r2SCAN predicts that AgIn (R-3m) has a formation energy of 0.0 eV per atom.

MS-PBEl predicts that CaPtPd$_2$ (#123) has a formation energy of -0.4 eV per atom.

PET-OMat-S (machine-learned potential) gives ZnGeSi2N4 (I-4) a formation energy of -0.5 eV per atom.

vdW-DF-C09 gives Sr2PbO4 (I4/mmm) a formation energy of -2.2 eV per atom. As measured, Sr2PbO4 (Pbam) has a formation enthalpy of -1565 kJ/mol (powder, 298.15 K, isoperibol solution calorimetry in 6M HCl).

LAK gives FrKNaSb (P-3m1) (remark: doubtful: it includes the strain energy of another functional's geometry) a formation energy of -0.5 eV per atom.

r2SCAN+D3(BJ) gives BiAs$_7$Te$_{12}$ (#6) a formation energy of 0.0 eV per atom.

LDA predicts that RuNiCo$_4$ (#12) (remark: doubtful: it includes the strain energy of another functional's geometry) has a formation energy of 0.5 eV per atom.

PBEsol gives FeGaZn (#47) a formation energy of -0.1 eV per atom.

r2SCAN predicts that In$_2$Ga$_3$Al$_2$P$_7$ (#160) has a formation energy of -0.5 eV per atom.

LAK gives Sc3AlTe6 (R-3) (remark: doubtful: it includes the strain energy of another functional's geometry) a formation energy of -1.0 eV per atom.

PBEsol predicts that Mn$_2$CoPd$_9$ (#139) (I4/mmm ordering, 67% unlike pairs) has a formation energy of -0.1 eV per atom.

MS2 predicts that CuHgAlSe$_3$ (#8) has a formation energy of -0.5 eV per atom.

SCAN predicts that Ir$_3$Ni$_2$Cu (#156) (remark: doubtful: it includes the strain energy of another functional's geometry) has a formation energy of 0.1 eV per atom.

r2SCAN predicts that SrRu$_2$Ga$_2$ (#139) has a formation energy of -0.2 eV per atom.

AM05 predicts that PtIrNi (P3m1) (remark: doubtful: it includes the strain energy of another functional's geometry) has a formation energy of 0.1 eV per atom.

HSE06 gives ZrB$_2$C (#166) a formation energy of -0.4 eV per atom.

PBEsol predicts that Ga2Hf2O7 (C2/m) has a formation energy of -2.6 eV per atom.

r2SCAN predicts that Ca$_2$N (calcium subnitride) (#166) (remark: doubtful: it includes the strain energy of another functional's geometry) has a formation energy of -0.9 eV per atom.

PBEsol gives Nb$_6$WSi (#200) a formation energy of -0.2 eV per atom.

PBEsol predicts that Mg2Zn2S2TeSe (Pm) has a formation energy of -0.9 eV per atom.

RPA@r2SCAN gives Ca$_2$AlO$_4$ (#139) a formation energy of -3.0 eV per atom.

r2SCAN+rVV10 predicts that In$_2$ZrCl$_6$ (#148) has a formation energy of -1.7 eV per atom.

LDA predicts that CrMo$_2$O$_8$ (#164) (remark: doubtful: it includes the strain energy of another functional's geometry) has a formation energy of -2.2 eV per atom.

PET-OMat-S (machine-learned potential) gives Mg$_4$Ta$_4$FeRu$_3$Ni$_4$ (#215) a formation energy of -0.2 eV per atom.